Computed values

Q: What does MEAM (force field) give for Cr2Fe5Ni [I4/mmm]?
A: The lowest Γ-point phonon frequency excluding acoustic modes (imaginary reported as negative) is 77.60 cm^-1.

Task: estimate the OFR2 result for Be₂Cd₃SSe₄ [I4̄m2] ((001) biaxial strain, ε = +3%).
Answer: average electron effective mass 0.14 m_0

Q: What does GGA-PBEsol give for Cd₄SeSPo₂ [Aem2]?
A: The ΔEf is -0.37 eV per atom.

Q: What does PET-MAD-S 1.6 (machine-learned potential) give for ζ′-Au₅Sn?
A: The mean atomic volume is 18.6 Å^3/atom.
Experiment gives it a volume of 17.88 Å³/atom (diffraction).

Task: estimate the r²SCAN result for Ba₆Bi₃Se₂ [I4/mmm].
Answer: average DOS within approximately ±0.4 eV of the Fermi level 0.331 states/eV per atom

Q: What does r²SCAN give for InGa₂AlP₂N₂ [P2] (-1% [010] uniaxial strain)?
A: The a is 5.110 Å, the b is 4.993 Å, the c lattice constant is 5.122 Å, the volumetric mass density is 4.718 g/cm^3, the nearest-neighbor distance averaged over all atoms is 2.102 Å and the shortest P–neighbor distance in the first coordination shell is 2.292 Å.

Q: What does r²SCAN give for magnesium metaborate [I4/m]?
A: The compression modulus is 67 GPa.

Q: What does GFN1-xTB (tight binding) give for MoSi4C5 [R3m] (-1% biaxial strain in the (0001) plane)?
A: The average DOS within approximately ±0.2 eV of the Fermi level is 0.161 states/eV per atom.

Task: estimate the GAM result for magnesium orthotitanate [Imma] (under 8 GPa).
Answer: mean atomic volume 10.5 Å^3/atom

Task: estimate the HSE result for M-yttrium niobate ((010) biaxial strain, ε = -2.25%).
Answer: theoretical energy gap 5.25 eV
In the lab, unstrained YNbO4 (C2/c) shows a band gap of 4.1 eV.

Q: What does MS0 give for Ti₂Rh₂Co₂ZnAl [P4̄m2]?
A: The average DOS within approximately ±0.2 eV of the Fermi level is 0.634 states/eV per atom.

Task: estimate the r²SCAN+rVV10 result for Nb₂MoRu [P4/mmm].
Answer: mean atomic volume 16.2 Å^3/atom

Q: What does HSE06+D3 give for Mg₃Sn₂ZnO₆ [P4mm] (under 1.5 GPa)?
A: The theoretical Eg^dir is 2.744 eV.

Q: What does OFR2 give for Au₂InSn [R3̄m] (remark: doubtful: it relaxed to a cell whose proportions differ from the given one's by over 8%)?
A: The mean atomic volume is 22.5 Å^3/atom.

Task: estimate the r²SCAN result for Cs₂Rb₂Cu₂PAs [Pm].
Answer: mean Cu-site bond distance (CN = 2) 2.273 Å

Q: What does HSE give for stannite Cu2HgGeS4 [I-42m] (+2% biaxial strain in the (100) plane)?
A: The theoretical Eg^dir is 1.128 eV, the strain energy per atom is 3.882 meV atom⁻¹ and the average in-plane stress (σxx + σyy)/2 (tensile > 0) is 1.526 GPa.
As measured, unstrained Cu2HgGeS4 (high-temperature orthorhombic, Pmn21) has a band gap of 1.6 eV.

Task: estimate the vdW-DF2 result for hcp lutetium (-1.5% [112̄0] uniaxial strain).
Answer: theoretical energy gap 0.00 eV
Experimentally, unstrained Lu (P63/mmc) has a band gap of 0 eV (a metal, no gap).

Q: What does GFN1-xTB (tight binding) give for W₃MoS₈ [Imm2] (remark: doubtful: it relaxed to a cell whose proportions differ from the given one's by over 8%)?
A: The average electron effective mass is 0.82 m_0.

Task: estimate the HSE result for Mo3SiC [Cmcm] (on the lattice of Ta3SiC).
Answer: average DOS within approximately ±0.2 eV of the Fermi level 0.525 states/eV per atom

Q: What does AK13 give for C₄H₅N₂O₃P [P2₁/c] (remark: doubtful)?
A: The hole effective mass (harmonic mean over directions) is 3.405 m_0.

Q: What does BEEF-vdW give for Hf₃NiN [Cmcm]?
A: The theoretical energy gap is 0.00 eV.

Q: What does r²SCAN-L give for MgTlO₆Br [P3̄1c]?
A: The mean atomic volume is 11.7 Å^3/atom.

Task: estimate the PBE0 result for K2HgSiTe4 [I-42m] (+1.5% uniaxial strain along [001]).
Answer: theoretical energy gap 2.27 eV

Q: What does HSE give for Chevrel-phase Mo₃Te₄ (-2% [0001] uniaxial strain)?
A: The mean atomic volume is 25.6 Å^3/atom.
In experiments on unstrained Mo3Te4 (R-3), the volume is 24.94 Å³/atom (293 K, diffraction).

Task: estimate the v2-sregTM result for Ag₅Li₃ [P4/mmm] ((110) biaxial strain, ε = +0.5%).
Answer: average DOS within approximately ±0.2 eV of the Fermi level 0.345 states/eV per atom

Q: What does GGA-PBEsol give for La3Ni2O6 [I4/mmm] (at 8 GPa) (remark: doubtful: two programs disagree under PBEsol)?
A: The average DOS within approximately ±0.4 eV of the Fermi level is 0.428 states/eV per atom.

Q: What does HISS give for YCd₃ [Cmcm] (under 2 GPa)?
A: The theoretical energy gap is 0.00 eV.

Task: estimate the DD-PBE0 result for potassium niobate [Pm3̄m] (+1% [001] uniaxial strain).
Answer: strong-absorption onset (α = 10 μm⁻¹) 3.547 eV, spectral reflectance at 589 nm 16.92 %, RI at 589 nm 2.397, extinction coefficient k at 589 nm 0.000, RI at 193 nm 1.531 and extinction coefficient k at 193 nm 2.019
In experiments on unstrained KNbO3 (Amm2), the refractive index is 2.2 (single crystal, at 633 nm).

Q: What does r²SCAN give for Fe₂Cu₄InGa [P4/mmm] (lattice fixed to that of Fe₂Rh₄InGa)?
A: The total magnetic moment per atom is 0.78 Bohr magnetons per atom.

Q: What does GGA-PBEsol give for Pb4SSe2Te [R3m] (R3m order with 30% unlike pairs)?
A: The ΔEf is -0.50 eV per atom.

Q: What does GGA-PBEsol give for Cd₃Sn₂Se₂Te₃ [C2/m]?
A: The volumetric mass density is 6.945 g/cm^3, the nearest-neighbor distance averaged over all atoms is 2.870 Å, the a is 13.98 Å, the b is 4.270 Å, the c lattice constant is 10.34 Å and the cell angle beta (conventional cell) is 120.2 °.

Q: What does r²SCAN give for Zr3Ni4Ge2Si2 [Immm] (+3% biaxial strain in the (010) plane, other dimensions held)?
A: The average DOS within approximately ±0.4 eV of the Fermi level is 0.405 states/eV per atom, the strain energy per atom is 31.23 meV atom⁻¹ and the average in-plane stress (σxx + σyy)/2 (tensile > 0) is 10.57 GPa.